Computed values

With DFT (PBEsol), we obtain for Sn7Ge4Si (space group P3m1) a calculated E_gap of 0.00 eV.
Calculations on ordered In0.5Al0.5N (space group R3m) with GW (G0W0@PBE) yield a calculated E_gap of 1.73 eV. Experimentally, In0.5Al0.5N (alloy, wurtzite, P63mc) has an optical gap of 2.56 eV (film, sputtered on sapphire, degenerate n-type 10^20-10^21 cm-3, Burstein-Moss shifted).
Calculations on TiPtAl2 (space group P4/mmm) (at the lattice parameters of TiCuAl2) with HSE06 hybrid DFT yield a calculated E_gap of 0.00 eV.
Calculations on SnCdS2 (space group Pm) (on the lattice of SnGeS2) with rev-vdW-DF2 (remark: doubtful: the gap is so narrow that the bands may be crossed or inverted) yield a calculated E_gap of 0.12 eV.
Calculations on ZrAgAl2 (space group P4/mmm) (on the lattice of ZrCuAl2) with HISS yield a calculated E_gap of 0.00 eV.
With r2SCAN+D3(BJ)-ATM, we obtain for CsAcSeTe (space group R3m) (-2.4% axial strain in the [0001] direction) a calculated E_gap of 2.34 eV.
With DFT (PBEsol), we obtain for zinc-blende BeS (space group F-43m) a calculated E_gap of 2.91 eV. As measured, it has a band gap of 5.5 eV.
With DFT-LDA, we obtain for KLu2NbO6 (space group R3) a calculated E_gap of 3.55 eV.
With DFT (PBEsol), we obtain for Li2YO6I (space group R-3) a calculated E_gap of 2.89 eV.
Calculations on RbFeSe2 (space group C2/c) ((010) plane strained biaxially by +1.6%) with HSE06 hybrid DFT yield a calculated E_gap of 2.15 eV.
With HSE06@PBE, we obtain for LaAsO4 (space group I41/a) a calculated E_gap of 6.20 eV.
With HISS, we obtain for α-SnS (space group Pnma) (+1% axial strain in the [001] direction) a calculated E_gap of 1.54 eV. Measurements on unstrained SnS (orthorhombic (GeS-type, Pnma)) find a band gap of 1.16 eV (single crystal, 20 K, x-polarised optical absorption).
With M11-L, we obtain for MgCd2WO6 (space group R3) (+4.5% [0001]/[11-20] shear strain) a calculated E_gap of 3.16 eV.
Calculations on LaZnAl (space group Imm2) ((001) plane strained biaxially by +2%) with HSE06 hybrid DFT yield a calculated E_gap of 0.00 eV.
Calculations on ordered Mg0.75Zn0.25Se (space group R-3m) with HSE06 hybrid DFT yield a calculated E_gap of 1.74 eV.
With BEEF-vdW, we obtain for Na2Ge2O5 (space group C2/m) a calculated E_gap of 2.24 eV.